DFT results

Experimentally, CuAu (P4/mmm) has a formation enthalpy of -18 kJ/mol (at 320 K, by liquid tin solution calorimetry). At the r²SCAN level, tetragonal CuAu (No. 141) shows a formation energy from the elements of -0.03 eV/atom.
At the r²SCAN level, orthorhombic SrCuGe (No. 44) shows a formation energy from the elements of -0.41 eV/atom.